[DFT-r2SCAN] CsK4CuO2Se in P4/mmm, +1.5% uniaxial strain along [001]: lattice constant a = 5.283 Å, lattice constant c = 9.453 Å, density = 2.919 g/cm³, mean distance to the nearest neighbour = 2.516 Å, shortest distance from Cs to its first shell of neighbours = 2.941 Å, longest distance from Cs to its first shell of neighbours = 2.941 Å
[DFT-r2SCAN] Li2HgBr4 in P-42m: lowest optical phonon at the zone centre (negative if imaginary) = 35.11 cm⁻¹, mean electronic relative permittivity = 3.337, long-wavelength refractive index (mean over directions) = 1.827, birefringence (extraordinary less ordinary index) = 0.014
[DFT-PBEsol] AgGa2Ge in P4/mmm: elastic constant C33 = 99.23 GPa, elastic constant C44 = 9.07 GPa, Drude plasma energy (mean over directions) = 9.397 eV, Drude plasma energy (in the basal plane) = 9.192 eV, Drude plasma energy (along c) = 9.794 eV, resistivity times mean free path, ρλ (mean over directions) = 7.581 10⁻¹⁶ Ω m²
[DFT-r2SCAN] tetragonal intermetallic Ti3Pt4 in I4/mmm, #139 (remark: doubtful: two programs disagree under PBEsol): lattice constant c = 19.90 Å
[DFT-r2SCAN] orthorhombic WSi2 (tungsten silicide) in Fddd, #70: density of states within about 0.2 eV of the Fermi level = 0.255 states/eV per atom
[TASK] orthorhombic AlHI in Immm, #71, on the lattice of InHI: calculated smallest direct gap = 2.042 eV
[DFT-r2SCAN] tetragonal HgCaC4N4S4 in I-4, #82: volume = 20 Å³ per atom
[r2SCAN+D3(BJ)] monoclinic Bi2SSeTe in P21/m, #11: hole mass (harmonic mean over directions) = 0.225 m_e
[PBE0] SiC in C2/m, -2.4% uniaxial strain along [100]: calculated band gap = 1.6 eV [lab value: unstrained SiC (phase not stated): band gap 3.0 eV (indirect)]
[vdW-DF2] CaHgO2 in P63/mmc (remark: without LO-TO splitting): highest zone-center phonon frequency = 651 cm⁻¹
[optPBE-vdW] Pt3S2Se2Te2 in Cm (remark: doubtful: it relaxed to a cell whose proportions differ from the given one's by over 8%): density of states within about 0.4 eV of the Fermi level = 0.293 states/eV per atom
[DFT (LDA)] triclinic Al2AgCuS2Se2 in P1, #1: mean electron effective mass = 0.15 electron masses
[PET-MAD-S 1.6 (machine-learned potential)] cubic intermetallic ZrV4W in F-43m, #216: formation energy = 0.0 eV per atom
[DFT-HSE06] rhombohedral CaZrN2 (calcium zirconium nitride) in R-3m, #166: lattice constant a = 3.300 Å, lattice constant c = 16.77 Å, density = 5.019 g/cm³, mean distance to the nearest neighbour = 2.308 Å, mean distance from Zr to its 6 nearest neighbours = 2.249 Å
[rVV10] Sn4HfS4Se6 in P3m1, on the lattice of Sn4GeS4Se6 (remark: without LO-TO splitting): highest zone-center phonon frequency = 305 cm⁻¹
[PBEsol+U] AlB2-type CaSi2 in P6/mmm: volume = 20 Å³ per atom [lab value: CaSi2 (P-3m1): volume 22.25 Å³/atom (diffraction)]